{"compound": "C11b NbSi2", "space_group": "I4/mmm", "system": "-0.5% biaxial strain in the (001) plane", "method": "PET-OMat-S (machine-learned potential)", "remark": "without LO-TO splitting", "highest zone-center phonon frequency [cm⁻¹]": 329}
{"compound": "CoMnP", "space_group": "P-62m", "system": "started as P-62m", "method": "SevenNet-l3i5 (machine-learned potential)", "volume [Å³ per atom]": 11.3, "experiment": "CoMnP (Pnma): volume = 11.64 Å³/atom (diffraction)"}